First-principles data

Na3Cl2Br (space group P-6m2, no. 187), under biaxial strain of +1.5% in the (0001) plane; HSE06+D3(BJ); calculated band gap: 5.23 eV
ordered Cd0.5Zn0.5Se (space group R3m, no. 160), +3% equibiaxial strain in (0001), other strain components zero; HSE06@PBE; calculated band gap: 1.47 eV [experimental value: unstrained Cd0.5Zn0.5Se (alloy, F-43m): band gap = 2.1 eV (experimental value quoted from Adachi's 2009 compilation)]
NbNO (space group I4_1md, no. 109), at a pressure of 8 GPa; GW (G0W0@PBEsol); calculated band gap: 1.82 eV [experimental value: NbNO (P21/c): band gap = 2.1 eV (film)]
ordered ZnS0.5Se0.5 (space group P-4m2, no. 115), -1.5% uniaxial strain parallel to [100]; GW (G0W0@PBE); calculated band gap: 2.61 eV
InBiS2 (space group P-6m2); DFT-LDA; calculated band gap: 0.00 eV
ZrSiC2 (space group P6_3mc, no. 186); TPSS; calculated band gap: 0.69 eV
AlIn3SbAs3 (space group R3m, no. 160); HSE06 hybrid DFT; calculated band gap: 0.58 eV
Cd3Zn3SSe5 (space group P3m1); GGA-PBE; calculated band gap: 0.65 eV
zinc-blende InP (space group F-43m); HSE06 hybrid DFT; calculated band gap: 1.34 eV [experimental value: band gap = 1.35 eV (300 K)]
YBiIn2O6 (space group P-3m1, no. 164), under biaxial strain of +1.5% in the (0001) plane; HSE06@PBE; calculated band gap: 2.38 eV
HfMoO4F2 (space group Pmmm, no. 47), at a pressure of 2 GPa; GGA-PBE; calculated band gap: 0.00 eV
In2GaAlO6 (space group Cm); PBE0@PBE; calculated band gap: 3.70 eV